First-principles data

| crystal | space group | system | theory | theoretical E_gap [eV] | experiment |
|---|---|---|---|---|---|
| La2PdAs | Cmcm | - | r²SCAN | 0.0 | - |
| TaNbW6 | Pmmm | - | HSE12s | 0.0 | - |
| ScHf4N4 | I4/m | (001) facet, film 6.7 angstroms in thickness | BLYP | 0.0 | - |
| Hf5In | P4/mmm | (110) facet, film 8.8 angstroms in thickness | rev-vdW-DF2 | 0.0 | - |
| CoCr2Se4 | C2/m | (001) facet, film 16.3 angstroms in thickness | PBEsol+DMFT | 0.0 | - |
| Cu2Al4AsPSe4 | C222 | - | HSE | 1.9 | - |
| ScAuIn | P-62m | (10-10) surface, 17.6 Å film | HSE | 0.0 | - |
| HfCoNiIn | F-43m | (110) surface, 6.6 Å film | HSE | 0.0 | - |
| MgCu2O3 | Pmmn | (010) surface, 4.7 Å film | GGA-PBEsol | 0.0 | bulk MgCu2O3 (Pmmn): band gap 1.0 eV |
| ScHfSn | - | (100) slab, approximately 8 Å in thickness, {110}-oriented with respect to the parent tetragonal axes | HSE | 0.0 | - |
| ZnSiO3 | Pnc2 | (010) facet, film 3.6 angstroms in thickness | HISS | 5.0 | - |
| SrLaAuSTe2 | Cmcm | (010) facet, film 7.2 angstroms in thickness | HSE | 1.6 | - |
| TaW2Mo | P4mm | (110) facet, film 9.0 angstroms in thickness | HSE12s | 0.0 | - |
| SnGeO4 | Pmmm | (001) surface, 9.8 Å film | HSE | 2.6 | - |
| BeGeP2 | Fdd2 | - | LDA | 0.7 | - |
| Au3Cu4 | Fmmm | - | optB88-vdW | 0.0 | - |